Within r²SCAN, SrY₂TiO₆ [P2₁] is found to have a computed band gap of 3.82 eV.
Within HSE, Ca₂Mo₃O₈ [R3m] is found to have a computed band gap of 2.14 eV.
ScNbNi₂Sn₂ [P4̄m2] was studied in r²SCAN, where its computed band gap equals 0.00 eV.
Experiment gives Cu2MnSnS4 (I-42m) a band gap of 1.59 eV (stannite, direct). Within r²SCAN, stannite Cu2MnSnS4 [I-42m] is found to have a computed band gap of 0.51 eV.
Within HSE, MgIn₂S₄ [P3m1] is found to have a computed band gap of 0.52 eV.
NaTl2InF6 [P-3m1] was studied in PBE0, where its computed band gap equals 6.18 eV.
Within r2SCAN+U, BaAgVO4 [P-3m1] is found to have a computed band gap of 3.09 eV.
Within r²SCAN, LiC₃O₆(PF₆) [R3̄] is found to have a computed band gap of 7.36 eV.
Within HSE, monoclinic BaBiO₃ [C2/m] is found to have a computed band gap of 0.68 eV.
Within GW (G₀W₀@r2SCAN), CsPrPt2 [R-3m] (start: r²SCAN) (remark: 4f levels left out) is found to have a computed band gap of 0.68 eV.
Within HSE, LaCuZnP2 [P3m1] is found to have a computed band gap of 0.45 eV.
TiVNi₂Si₂ [P2₁/m] was studied in HSE, where its computed band gap equals 0.00 eV.
AgCuI₂ [P4̄m2] was studied in HSE, where its computed band gap equals 2.43 eV.
Within r²SCAN, L21 Ru₂FeSn is found to have a computed band gap of 0.00 eV.
Within HSE, Ca₃PbHfO₆ [R3̄c] is found to have a computed band gap of 3.58 eV.
Within HSE, BaInO₂Cl [P6̄m2] is found to have a computed band gap of 3.39 eV.
Within HSE, LuO(OH) [R3m] is found to have a computed band gap of 6.06 eV.
MgGeF₆ [R3̄] was studied in r²SCAN, where its computed band gap equals 7.20 eV.
La₂(CN₂)₃ [C2/m] was studied in HSE, where its computed band gap equals 3.80 eV.
TlAl2TeBr5 [P1] was studied in HSEsol, where its computed band gap equals 4.42 eV.
Ba4PbBi3O12 [P4/m] was studied in r²SCAN, where its computed band gap equals 0.00 eV.
Rb₂PdAu₂(CN)₄ [C2/c] was studied in r2SCANh, where its computed band gap equals 3.71 eV.
When CsHgSbSe3 (orthorhombic) is measured, the band gap is 1.65 eV. Within HSE, CsHgSbSe3 [Cmc21] is found to have a computed band gap of 1.61 eV.
CsRbSr2F6 [R3] was studied in HSE, where its computed band gap equals 7.91 eV.
Within r²SCAN, Pd₆Ge₂P [P6̄2m] is found to have a computed band gap of 0.00 eV.
KLiSi₂O₅ [P2₁] was studied in HSE, where its computed band gap equals 6.67 eV.
When LaWN3 (R3c) is measured, the band gap is 1.2 eV (powder). Within HSE, perovskite LaWN₃ is found to have a computed band gap of 2.03 eV.
Li₂NiN [P6/mmm] was studied in GGA-PBEsol, where its computed band gap equals 0.00 eV.
CsAsF₆ [R3̄m] was studied in DD-r2SCANH with spin-orbit coupling, where its computed band gap equals 12.63 eV.
Experimentally, NiBr2 (R-3m) has a band gap of 3.5 eV (single crystal, 100 K, photoconductivity). NiBr₂ [R3̄m] was studied in HSE, where its computed band gap equals 3.41 eV.
Within r2SCAN+rVV10, cubic perovskite RbSnBr3 [Pm-3m] is found to have a computed band gap of 0.43 eV.
Within HSE, Sr₂AuP [R3̄m] is found to have a computed band gap of 0.88 eV.